Simulation summary

According to PBEsol, B4N2AsP (P1) has an atomic volume of 10.1 Å^3/atom.
At the PBE+U level, triclinic Ba1 Co2 Ge2 O8 (P1, triclinic) shows a magnetization M of 0.61 μB per atom.
According to PBEsol, cubic Ge1 Ta3 (Pm-3n, cubic) (keeping the Ta3Sn lattice) has a DOS within ~0.2 eV of EF of 1.102 states/eV per atom.
At the PBEsol level, Fe2CoNi (Pmm2) shows a DOS within ~0.4 eV of EF of 1.132 states/eV per atom and a maximum site-projected spin moment of 2.462 μ_B.
According to PBEsol, A15 Mo3Ir ((110) in-plane biaxial strain of -0.75%) has an atomic volume of 15.0 Å^3/atom.
According to PBE, tetragonal Fe6 Ni5 Pt1 (P4/mmm, tetragonal) (+1.6% [110] uniaxial strain) has a magnetization M of 1.65 μB per atom.
According to mBJ, GeSi2 (Cm) (at 2 GPa) has a directionally averaged hole effective mass (harmonic mean) of 0.244 m_e.
According to SevenNet-l3i5 (machine-learned potential), rhombohedral Cl3 Cs2 I3 Sn1 (R3m, rhombohedral) has an E_form of -1.29 eV/atom.
At the PBE level, orthorhombic ordered In0.5Ga0.5N (Pmc2_1, orthorhombic) shows an atomic volume of 13.7 Å^3/atom.
At the PBEsol level, rhombohedral Li1 S3 Sb1 (R3c, rhombohedral) shows an average electron effective mass of 0.53 m_e.
At the PET-OMAD-S+D3(BJ) (machine-learned potential) level, CaMg2Sb2 (P-3m1) (+1% uniaxial strain along [11-20]) shows a total energy per atom referenced to zero strain of 0.570 meV per atom and a uniaxial stress (tension positive) of 0.702 GPa.
According to PBE+D3(BJ), zinc-blende CdSe has a bulk elastic modulus of 51 GPa. In experiments on CdSe (wurtzite, P63mc), the bulk modulus is 53 GPa.